First-principles data

formula & space group & case & theory & remark & result & expt. \\
\hline
CeTi₂Sn₂Sb & #99 & - & MACE-MPA-0 (machine-learned potential) & - & energy of formation -0.27 eV per atom & - \\
NbCrSe₂ & #187 & +2% isotropic strain within the (101̄0) plane & MACE-MPA-0 (machine-learned potential) & not the ground state & energy relative to the unstrained cell 10.70 meV/atom; mean in-plane stress, positive in tension 3.696 GPa & - \\
InTaC₂ & #186 & - & PBE & - & mean electron mass 0.81 electron masses & - \\
ReTe2 & - & sheet & RPBE & - & density of states within about 0.2 eV of the Fermi level 0.658 states/eV per atom & - \\
In₃GaN₄ & #186 & - & MACE-MPA-0 (machine-learned potential) & - & volume 14.9 Å³ per atom & - \\
Mg₄CdO₅ & #71 & at 4 GPa & PBEsol & - & hole mass (harmonic mean over directions) 1.742 m_e & - \\
LuAuGe & #186 & -0.5% [0001] uniaxial strain & PBE & - & mean transverse strain 0.103 % & - \\
α-Al2O3 & R-3c & - & RPBE & - & volume 8.9 Å³ per atom & volume 8.50 Å³/atom (diffraction) \\
BSCCO-2212 (Bi₂Sr₂CaCu₂O₈) & #139 & - & PBE+D3(BJ) & - & lattice constant a 3.731 Å; lattice constant c 30.95 Å; density 6.846 g/cm³; mean distance to the nearest neighbour 2.158 Å & a = 3.825, c = 30.82 Å (powder X-ray diffraction), density 6.4 g/cm³ (2212) \\
B2 CoGa & - & - & AM05 & - & density of states within about 0.2 eV of the Fermi level 0.612 states/eV per atom; mean Fermi velocity 2.753 10⁵ m/s & - \\
MgZnO₂ & #156 & -3% [112̄0] uniaxial strain & PBEsol & without LO-TO splitting & top optical phonon 552 cm⁻¹ & - \\
MgSc₆HfO₁₂ & #5 & -1.5% isotropic strain within the (001) plane & PW91 & - & hole mass (harmonic mean over directions) 2.748 m_e & - \\
KInF4 & I4/mcm & - & PBEsol+D3(BJ) & doubtful: it includes the strain energy of another functional's geometry & energy of formation -2.61 eV per atom & - \\
Ag₂CdGeSe₄ & #42 & - & PBE+D3(BJ) & - & volume 26.3 Å³ per atom & - \\
CoVO₄ & #65 & - & PET-OMat-S (machine-learned potential) & - & lowest optical phonon at the zone centre (negative if imaginary) -212.8 cm⁻¹ & - \\
TiPTe₃ & - & two-dimensional crystal & PBEsol & - & energy of formation -0.24 eV per atom & - \\
HgCdC2O6 & R-3 & on the lattice of HgZnC2O6 & PBE & - & mean distance to the nearest neighbour 1.487 Å; mean distance from the Cd site to its 6 nearest neighbours 2.239 Å & - \\
Mo₄SSe₅Te₂ & #156 & +1.6% (0001) biaxial strain, out-of-plane dimension fixed & PBE+D3(BJ) & doubtful: the gap is so narrow that the bands may be inverted & hole mass (harmonic mean over directions) 0.879 m_e & - \\
Mo₄Se₇Te & #6 & +1.5% isotropic strain within the (001) plane & HSEsol & - & calculated band gap 1.06 eV & - \\
InAlO₃ & #194 & at 6 GPa & PBE & without LO-TO splitting & top optical phonon 773 cm⁻¹ & - \\
Zn5Se2Te3 & I-4m2 & +3% uniaxial strain along [001] & Stillinger-Weber (force field) & - & energy relative to the unstrained cell 4.222 meV/atom; uniaxial stress, positive in tension 1.762 GPa & - \\
face-centered cubic Pd & - & - & WC & - & volume 14.6 Å³ per atom & volume 14.75 Å³/atom (diffraction) \\
WVO₄ & #65 & - & PW91 & - & net moment 0.35 μB per atom & - \\
SnGe₃Si₂N₈ & #6 & +2.4% uniaxial deformation along [100], cell otherwise fixed & mBJ & - & mean electron mass 0.35 electron masses & - \\
SnZnO₂ & #156 & - & LDA & doubtful: the gap is so narrow that the bands may be crossed or inverted & calculated smallest direct gap 0.567 eV & - \\
CuAu-I ordered InGaAs₂ & - & +1.5% isotropic strain within the (001) plane & vdW-DF-C09 & without LO-TO splitting & top optical phonon 229 cm⁻¹ & - \\
SnSiO₄ & #20 & -1% isotropic strain within the (001) plane & PBEsol & - & calculated smallest direct gap 3.010 eV & - \\
V₂N & #141 & shear strain of +3.38% between the [110] and [001] directions & PBEsol & - & density of states within about 0.2 eV of the Fermi level 0.873 states/eV per atom; energy relative to the unstrained cell 3.696 meV/atom; shear stress 3.360 GPa & - \\
SiGe7 & P-43m & +0.8% biaxial strain in the (111) plane & Tersoff (force field) & - & lowest optical phonon at the zone centre (negative if imaginary) 156.1 cm⁻¹ & - \\
Al2CS & R3m & +0.5% uniaxial strain along [1-100] & PET-OMAD-S (machine-learned potential) & - & volume 15.4 Å³ per atom & - \\
BaAl₂ & #227 & - & r²SCAN & - & volume 25.7 Å³ per atom & - \\
ZrP2S6 & Fdd2 & - & HSE06 & - & calculated band gap 3.05 eV & - \\